Calculated properties

rhombohedral ordered Sn0.5Ge0.5Se in R-3m, no. 166, +3% biaxial strain in the (11-20) plane, other dimensions held by PET-OMat-S (machine-learned potential) => energy difference ΔE with respect to the unstrained lattice 15.98 meV/atom, mean biaxial stress (tension positive) 3.165 GPa
orthorhombic Ca2GeO4 in Pbam, no. 55 by DFT (PBE) (remark: without LO-TO splitting) => highest optical phonon frequency at Γ 636 cm^-1
rhombohedral Ni3AlB6O15 in R3, no. 146 by r2SCAN meta-GGA => net magnetic moment μ 0.12 μB per atom
cubic NbN in Fm-3m, no. 225 by r2SCAN meta-GGA => volume per atom 10.7 Å^3/atom; vs expt.: volume 10.57 Å³/atom (diffraction)
hexagonal NbSSe in P6_3mc, no. 186, on the lattice of MoSSe by PBE+D3(BJ) => density of electronic states g(E) within roughly 0.2 eV on either side of the Fermi level 0.896 states/eV per atom, shear modulus (VRH average) 22.58 GPa, VRH-averaged elastic modulus E 61.11 GPa, c11 192.9 GPa, c12 72.77 GPa, c13 16.80 GPa
Sr2TiFeO6 in Fm-3m by r2SCAN meta-GGA (remark: doubtful: the run may have ended in a false, metastable or unconverged electronic or spin state) => calculated density 5.483 g/cm3, average nearest-neighbor distance 2.062 Å, lattice parameter along the a axis 7.687 Å, mean Ti-site bond distance (CN = 6) 1.953 Å
trigonal TiSnS2Se2 in P3m1, no. 156 by MACE-MPA-0+D3(BJ) (machine-learned potential) => bulk modulus K 33 GPa
cubic Mn3IrN in Pm-3m, no. 221 by DFT (PBEsol) (remark: doubtful) => density of electronic states g(E) within roughly 0.2 eV on either side of the Fermi level 1.280 states/eV per atom
tetragonal perovskite PbTiO3 by DFT (PBE) => volume per atom 14.0 Å^3/atom; vs expt.: volume 12.67 Å³/atom (158 K, diffraction)
tetragonal ordered PbZr0.5Ti0.5O3 in P4/mmm, no. 123 by SevenNet-0 (machine-learned potential) => volume per atom 13.7 Å^3/atom
tetragonal FeGa3 in P4_2/mnm, no. 136, -1% biaxial strain in the (001) plane by r2SCAN meta-GGA => energy difference ΔE with respect to the unstrained lattice 2.216 meV/atom, mean biaxial stress (tension positive) -2.145 GPa
orthorhombic AlB3N4 in Pmm2, no. 25, at 0.5 GPa by PBE0@PBE => calculated minimum direct energy gap 5.411 eV
rhombohedral Sb2SSeTe in R3m, no. 160, +0.75% biaxial strain in the (0001) plane by rVV10 => calculated minimum direct energy gap 0.488 eV
tetragonal HfCoNiSi2 in I-4m2, no. 119, +3.6% biaxial strain in the (110) plane by DFT (PBEsol) => volume per atom 13.8 Å^3/atom
SrBaRu2O6 in P4/mmm by r2SCAN meta-GGA (remark: doubtful: it includes the strain energy of another functional's geometry) => E_f -2.06 eV per atom
orthorhombic TaWMo2As4 in Pmm2, no. 25 by DFT (PBE) => volume per atom 16.7 Å^3/atom